Computed values

According to PBEsol, monoclinic Y₂Sc₆AlInN₁₀ (Pm) has a ΔEf of -1.68 eV per atom. According to PET-OMAD-S+D3(BJ) (machine-learned potential), cubic Li₄Zn₃CdP₄ (P-43m) has a ΔEf of -0.54 eV per atom. According to PET-MAD-S 1.6 (machine-learned potential), Ta2NbGe6 (C222) has a ΔEf of -0.24 eV per atom. According to r2SCAN, hexagonal TiNbAlC (P-6m2) has a ΔEf of -0.76 eV per atom. According to LDA, monoclinic PbSi₅Ge₃C₃ (Cm) (remark: doubtful: it includes the strain energy of another functional's geometry) has a ΔEf of 0.40 eV per atom. At the r2SCAN level, monoclinic Ta₂NbVO₁₀ (Pm) (remark: doubtful: it includes the strain energy of another functional's geometry) shows a ΔEf of -2.83 eV per atom. At the PET-OMat-S (machine-learned potential) level, RuCoSi2 (P21) shows a ΔEf of -0.59 eV per atom. According to PBEsol, BiSbAs2O10 (P-1) has a ΔEf of -0.91 eV per atom. At the LDA level, tetragonal TiMo₄ (I4/m) (remark: doubtful: it includes the strain energy of another functional's geometry) shows a ΔEf of -0.12 eV per atom. At the LDA level, rhombohedral dititanium carbide (Ti₂C) (R-3m) shows a ΔEf of -0.74 eV per atom. At the MACE-MPA-0 (machine-learned potential) level, orthorhombic IrPtO₄ (Pmmm) shows a ΔEf of -0.78 eV per atom. According to RPBE, monoclinic Sr₂MgB₂S₆ (C2/m) (remark: doubtful: it includes the strain energy of another functional's geometry) has a ΔEf of -1.11 eV per atom. According to PBEsol, TiAl (Pmmm) has a ΔEf of -0.20 eV per atom. Measurements on TiAl (L10 (γ), P4/mmm) find a formation enthalpy of -75.3 kJ/mol, or -0.39 eV/atom (298 K). According to PBE+D3(BJ), rhombohedral BeSiCTe (R3m) has a ΔEf of 0.60 eV per atom. According to PBE, B32 NaIn has a ΔEf of -0.15 eV per atom. According to LDA, gamma-gallium selenide (R3m) (remark: doubtful: it includes the strain energy of another functional's geometry) has a ΔEf of -0.54 eV per atom. Experimentally, GaSe (phase not stated) has a formation enthalpy of -158.99 kJ/mol (298 K). According to LDA, orthorhombic Ge₂SSe (Pmc2₁) (remark: doubtful: it includes the strain energy of another functional's geometry) has a ΔEf of -0.28 eV per atom. At the rev-vdW-DF2 level, a sheet of TiZr2S6 (remark: doubtful: it includes the strain energy of another functional's geometry) shows a ΔEf of -1.53 eV per atom. According to SevenNet-l3i5+D3(BJ) (machine-learned potential), triclinic HfZr₂TiO₈ (P-1) has a ΔEf of -3.31 eV per atom. According to r2SCAN, orthorhombic TaNb₃C₂N₂ (Pmm2) has a ΔEf of -0.85 eV per atom. At the rev-vdW-DF2 level, rhombohedral ScNbC₂ (R-3m) (remark: doubtful: it includes the strain energy of another functional's geometry) shows a ΔEf of -0.74 eV per atom. According to PET-MAD-S 1.6 (machine-learned potential), monoclinic Ir₃Te₂Se₄ (Cm) has a ΔEf of -0.38 eV per atom. At the TPSS level, γ-Si3N4 (Fd-3m) (remark: doubtful: it includes the strain energy of another functional's geometry) shows a ΔEf of -1.07 eV per atom. In the lab, it shows a formation enthalpy of -776 kJ/mol (powder, oxide melt drop solution calorimetry). According to r2SCAN, monoclinic Ga₃AlInAsSb₄ (Cm) has a ΔEf of -0.27 eV per atom. At the PBE level, Hf3NbTi4Si8 (Pmm2) shows a ΔEf of -0.46 eV per atom. According to revPBE, cubic MgLaAuAl (F-43m) has a ΔEf of -0.47 eV per atom. At the LDA level, tetragonal SrSbSe₂F (P4/nmm) (remark: doubtful: it includes the strain energy of another functional's geometry) shows a ΔEf of -1.81 eV per atom. According to PBEsol, Hf2TiC3 (P-3m1) has a ΔEf of -0.93 eV per atom. According to PBE+D3(BJ), a nanosheet of monoclinic In₂Sb₂Se₃Te₃ (Cm) (1 layer) has a ΔEf of -0.19 eV per atom. According to LDA, HfTi2 (C2/m) (remark: doubtful: it includes the strain energy of another functional's geometry) has a ΔEf of 0.07 eV per atom. At the PBEsol level, a nanosheet of MgCdICl₃ shows a ΔEf of -1.39 eV per atom. At the PBEsol level, CsRb7O4 (P-43m) shows a ΔEf of -0.99 eV per atom.